Crystal  Symmetry  System  experiment  Functional  Remark  Result
B11 TiAg  P4/nmm  (101) surface, 5.4 Å film  -  HSE06 hybrid DFT  doubtful: it includes the strain energy of another functional's geometry  surface energy 1.71 J/m2
La6RuTe5  C2/m  -  -  DFT (PBEsol)  -  formation energy -1.34 eV/atom
BaMo2Se3W  P2_1/m  -  -  optPBE-vdW  -  density of states within about 0.4 eV of the Fermi level 0.503 states/eV per atom; energy of mixing from BaMo3Se3 and BaW3Se3 in the P63/m structure -1.520 meV/atom
ordered Zr0.8Ti0.2C  I4/mmm  (001)-oriented surface, 11.5 Å film  -  DFT-LDA  -  density of states within about 0.2 eV of the Fermi level 0.171 states/eV per atom
CaMgS2  Cmcm  (001) surface, 13.7 Å film  -  HSE06 hybrid DFT  -  calculated smallest direct gap 4.251 eV
GeInTe3  P-31m  two-dimensional structure, 4 layers  -  HSE12  doubtful  hole mass (harmonic mean over directions) 0.261 m_e
Cr3FeNb2  R-3m  Ta(Nb) center, 1 in 8  -  HSE06 hybrid DFT  doubtful: it includes the strain energy of another functional's geometry  substitution energy -0.23 eV
LiSrBi  P4/nmm  Cd substituting for Li, 1 in 8  -  r2SCAN meta-GGA  -  lattice constant a 4.839 Å; lattice constant c 7.643 Å; mean distance from the doped site to its 4 nearest neighbours 3.054 Å; change in volume per atom 1.381 %
BiZr  P4/nmm  (001)-oriented surface, 6.3 Å film  -  DFT (PBEsol)  -  surface energy 0.34 J/m2
MoCr4Pt  F-43m  neutral Mo-on-Pt antisite, 24-atom cell, from the pure elements  -  HSE06 hybrid DFT  doubtful: it includes the strain energy of another functional's geometry  formation energy 0.61 eV
Hf3Si2  P4/mbm  (100)-oriented surface, 17.4 Å film  -  HSE06 hybrid DFT  -  density of states within about 0.2 eV of the Fermi level 0.526 states/eV per atom
Mo2Nb6Ta  C2/m  (100)-oriented surface, 9.7 Å film  -  HSE06 hybrid DFT  -  work function 3.71 eV
BrCsO4  I4_1/amd  -  volume = 20.42 Å³/atom (diffraction)  MACE-MPA-0 (machine-learned potential)  -  volume 21.8 Å³/atom
PRuSr  P4/nmm  Vac(Sr)^{0} center, 24-atom cell, from the pure elements  -  MACE-MPA-0 (machine-learned potential)  -  formation energy 2.15 eV
chalcopyrite zinc silicon phosphide  I-42d  Bi(Si) center, 1 in 8  -  PBEsol+D3  doubtful: it includes the strain energy of another functional's geometry  substitution energy 2.54 eV
Ca3LaGe2  Pmc21  (110) surface, 12.7 Å film  -  HSE06 hybrid DFT  -  calculated band gap 0.00 eV
Pd2Te3  R-3m  Pd(i)^{0} center, 35-atom cell  -  mBEEF  -  density of states within about 0.4 eV of the Fermi level 0.525 states/eV per atom
BaCaCu8P4  C2/m  -  -  PET-OMat-S (machine-learned potential)  -  volume 16.6 Å³/atom
B4MnW  P2_1/m  -  -  SevenNet-l3i5 (machine-learned potential)  -  volume 8.7 Å³/atom
ordered MgPbSe1.5Te0.5  P1  (010)-oriented surface, 8.3 Å film  -  r2SCAN meta-GGA  -  ionization potential 5.05 eV
Bi2SnZn  I-42d  -  -  r2SCAN+rVV10  -  density of states within about 0.4 eV of the Fermi level 0.103 states/eV per atom
CaGeTa  P4/nmm  -  -  AM05  -  density of states within about 0.2 eV of the Fermi level 0.495 states/eV per atom
BrCl2RbSr  P4/mbm  (100)-oriented surface, 7.6 Å film  -  sX-LDA  -  electron affinity 2.27 eV
AuBa2  I4/mcm  -  -  HSE06 hybrid DFT  doubtful: it includes the strain energy of another functional's geometry  formation energy -0.44 eV/atom
S10Sn3Zr2  P-3m1  In(Sn) center (site 2 of 2), 1 in 9  -  HSE06+D3(BJ)  -  calculated widest gap near the Fermi level 1.630 eV; calculated gap between filled and empty levels 0.000 eV; net spin moment of the cell 1 μB; largest spin moment on one atom 0.115 μB
LiGaPb2O6  P-31m  (10-10) surface, 4.7 Å film  -  HSEsol  -  ionization potential 7.01 eV
Bi2CaF8  I4/mmm  -  -  GW (G0W0@r2SCAN)  -  calculated smallest direct gap 6.307 eV
CoIr2Zn  P4mm  (110)-oriented surface, 5.7 Å film  -  BEEF-vdW  -  work function 5.21 eV
Al3AuSc2  P6_3/mmc  (10-10)-oriented surface, 4.6 Å film  -  DFT (PBEsol)  -  density of states within about 0.2 eV of the Fermi level 1.075 states/eV per atom
AuAsTe  P21/c  (001) surface, 12.9 Å film  -  DFT-LDA  -  work function 4.96 eV
Cu4Mg2SiGeS8  Amm2  -  -  SCAN  doubtful: it includes the strain energy of another functional's geometry  formation energy -0.79 eV/atom
As2PdY2  P6_3mc  (10-10)-oriented surface, 7.4 Å film  -  HSE06 hybrid DFT  doubtful  density of states within about 0.2 eV of the Fermi level 0.297 states/eV per atom